Simulation summary

We ran r²SCAN0 on a neutral In antisite on the P site (In_P) in rhombohedral In₂PAs [R3m] (+3% equibiaxial strain in (0001) ∥ cubic {111}, supercell size: 28 atoms) and found that its calculated width of the largest electronic gap close to E_F is 1.290 eV and its calculated energy gap between occupied and unoccupied states is 1.290 eV.

When WMo3O12 [Pm] is calculated with HSE06@PBE, the calculated width of the largest electronic gap close to E_F is 3.013 eV and the calculated energy gap between occupied and unoccupied states is 3.013 eV.

We ran MS2 on GaAl5P6 [Pm] and found that its calculated width of the largest electronic gap close to E_F is 1.962 eV and its calculated energy gap between occupied and unoccupied states is 1.962 eV.

When monoclinic hafnium zirconate (HfZrO₄) [Pc] is calculated with HSE06@PBE, the calculated width of the largest electronic gap close to E_F is 5.702 eV and the calculated energy gap between occupied and unoccupied states is 5.702 eV.

When Y on the Gd site (Y_Gd) (site 2 of 2) in C-type gadolinium sesquioxide (1 out of 16) is calculated with HSE06 hybrid DFT, the calculated width of the largest electronic gap close to E_F is 5.093 eV, the calculated energy gap between occupied and unoccupied states is 5.093 eV, the total spin moment per cell is 105 μ_B and the largest atomic spin magnetic moment is 6.869 μ_B. Experiment gives undoped Gd2O3 (Ia-3) a band gap of 5.3 eV (approximate).

We ran SCAN on orthorhombic GeSi₇ [Amm2] and found that its calculated width of the largest electronic gap close to E_F is 0.737 eV and its calculated energy gap between occupied and unoccupied states is 0.737 eV.

We ran DFT (PBEsol) on N on the O site (N_O) in tetragonal cadmium indium oxide (CdIn₂O₄) [I4₁/amd] (1 out of 16) and found that its calculated width of the largest electronic gap close to E_F is 0.292 eV and its calculated energy gap between occupied and unoccupied states is 0.000 eV.

We ran PBE0@PBE on a neutral Al-on-Ga antisite (site 2 of 4) in Ga2AlAs3 [P3m1] (36-atom cell) and found that its calculated width of the largest electronic gap close to E_F is 1.934 eV and its calculated energy gap between occupied and unoccupied states is 1.934 eV.

When trigonal GeSi₃ [P3m1] is calculated with DFT (PBE), the calculated width of the largest electronic gap close to E_F is 0.559 eV and the calculated energy gap between occupied and unoccupied states is 0.559 eV.

We ran PBE+D3(BJ) on a neutral Se vacancy (site 6 of 6) in Ga5Al3Se6S2 [P3m1] (48-atom cell) and found that its calculated width of the largest electronic gap close to E_F is 0.587 eV and its calculated energy gap between occupied and unoccupied states is 0.587 eV.

We ran HSE06 hybrid DFT on B on the Si site (B_Si) (site 1 of 2) in monoclinic Si₃GeO₈ [C2] (1 out of 12) and found that its calculated width of the largest electronic gap close to E_F is 5.291 eV, its calculated energy gap between occupied and unoccupied states is 1.248 eV, its total spin moment per cell is 1 μ_B and its largest atomic spin magnetic moment is 0.339 μ_B.

When Pb on the Al site (Pb_Al) (site 4 of 4) in monoclinic gallium aluminum nitride (GaAl₂N₃) [Cm] (1 out of 12) is calculated with DFT-LDA, the calculated width of the largest electronic gap close to E_F is 1.823 eV and the calculated energy gap between occupied and unoccupied states is 0.000 eV. When GaAl2N3 (alloy, P63mc) is measured, the band gap is 4.87 eV (film, optical transmittance and reflectance).